ScRh2Si2 [I4/mmm], (100) surface, 7.9 Å film; HSE03; DOS near EF (about ±0.2 eV) 0.377 states/eV per atom
MgSn2 [#189], gold-on-magnesium substitution, substituted fraction x = 1/12; DFT (PBEsol) (remark: doubtful); c lattice constant 5.059 Å
FeOs3In12 [#38]; DFT (PBEsol) (remark: doubtful: the gap is so narrow that the bands may be inverted); electron effective mass 0.83 m_e
HgTl2SnI4 [#12]; r2SCAN meta-GGA; calculated maximum gap around the Fermi energy 1.786 eV; calculated energy gap between occupied and unoccupied states 1.786 eV
Ta3MoGa2C2 [P3m1]; PET-MAD-S 1.6 (machine-learned potential); bulk modulus B 173 GPa
CuSiO3 [#51], selenium-on-oxygen substitution (2-fold site), substituted fraction x = 1/18; HSE06+D3(BJ) (remark: not the ground state; doubtful); calculated maximum gap around the Fermi energy 3.095 eV [experiment: undoped CuSiO3 (dehydrated dioptase, R-3): band gap = 3.52 eV (powder, 300 K, UV-VIS reflectance)]
LiLa2FeO6 [#148], titanium-on-lithium substitution, substituted fraction x = 1/4; DFT (PBEsol) (remark: not the ground state); total magnetization of the cell 9 μ_B; maximum local spin moment 1.847 μ_B
CrGaSe3 [#2]; r2SCAN meta-GGA; maximum local spin moment 3.046 μ_B
La2NiAl4Ge2 [I4/mmm], Y substituting for La, 1 in 8; r2SCAN+rVV10; DOS near EF (about ±0.4 eV) 0.400 states/eV per atom
NbCuAl2 [#123]; HISS; DOS near EF (about ±0.4 eV) 0.197 states/eV per atom
Hf2V3Pt [#166], neutral platinum-on-hafnium antisite defect, 24 atoms/cell; DFT (PBEsol); DOS near EF (about ±0.4 eV) 1.044 states/eV per atom
Au2CuZn4 [#166], neutral missing zinc atom (13-fold site), supercell size: 28 atoms, reference: pure elements; PET-MAD-S 1.6 (machine-learned potential); E_f 0.83 eV